First-principles data

- CoCuSn4 (P4/mmm), (101) surface plane, 3.6 Å slab: PBEsol+SOC vacuum work function 4.3 eV
- NbMoN (P4/nmm), (101) surface plane, 11.4 Å slab: HSE06 calculated Eg 0.0 eV
- Pt8Cu (I4/mmm): EAM (force field) elastic stiffness coefficient c44 91.52 GPa, highest zone-center phonon frequency of the computed cell 183.6 1/cm, Poisson's ratio from the Hill-averaged bulk and shear moduli 0.381, isotropic aggregate VP 4.276 km s⁻¹, isotropic aggregate VS 1.875 km s⁻¹, Debye temperature derived from elastic moduli 258.1 K
- TiNbPdZn (P4mm): r2SCAN formation energy per atom -0.3 eV atom⁻¹
- ordered Mg1.5Zn0.5GeO4 (R-3m), Si_{Ge} defect, substitution level 1/4: r2SCAN unit-cell parameter a 5.833 Å, lattice parameter c 14.15 Å, average distance from the impurity site to the 4 nearest atoms 1.672 Å, atomic volume change ΔΩ/Ω0 -1.672 %
- Ca3WN3 (P63/m), (0001) surface plane, 7.5 Å slab: HSE06 vacuum work function 2.7 eV
- CoNi2Al2 (I4/mmm), (001) surface plane, 14.4 Å slab: mBEEF (remark: doubtful: it includes the strain energy of another functional's geometry) surface energy σ 2.2 J/m²
- PtSe2Br2 (C2/m): r2SCAN+D3(BJ) formation energy per atom -0.5 eV atom⁻¹
- MgFe2Pd9 (P4/mmm), Ru_{Fe} defect, substitution level 1/8: PBEsol unit-cell parameter a 3.856 Å, lattice parameter c 11.56 Å, average distance from the impurity site to the 12 nearest atoms 2.714 Å, atomic volume change ΔΩ/Ω0 0.333 %
- TiTaNb2N4 (P4mm), (110) surface plane, 6.5 Å slab: HSE06 calculated Eg 0.0 eV
- CuSiO3 (copper(II) metasilicate) (Pmma), Se_{O} defect (2-fold site), substitution level 1/18: HSE06+D3(BJ) (remark: not the ground state; doubtful) calculated maximum gap around the Fermi energy 3.095 eV [experiment: undoped CuSiO3 (dehydrated dioptase, R-3): band gap = 3.52 eV (powder, 300 K, UV-VIS reflectance)]
- Ca2LaInSe2S2 (P2/m): r2SCAN bulk modulus K 49 GPa
- Zr2ZnAl (Amm2), (010) surface plane, 5.0 Å slab: r2SCAN DOS near EF (about ±0.2 eV) 1.151 states/eV per atom
- MnCo3 (I4/mmm), (100) surface plane, 6.9 Å slab: HSEsol DOS near EF (about ±0.2 eV) 0.192 states/eV per atom, spin polarization near EF -5.19 %, maximum local spin moment 4.114 Bohr magnetons
- SrScAgSSe2 (Cmcm): PET-OMat-S (machine-learned potential) Debye temperature derived from elastic moduli 265.2 K
- Hf2InB2 (Cmmm): PBEsol DOS near EF (about ±0.2 eV) 0.299 states/eV per atom, arithmetic mean of the Voigt and Reuss shear moduli 87.40 GPa, Young's modulus (Voigt–Reuss–Hill average) 213.1 GPa, Poisson's ratio from the Hill-averaged bulk and shear moduli 0.219, isotropic aggregate VP 4.632 km s⁻¹, isotropic aggregate VS 2.777 km s⁻¹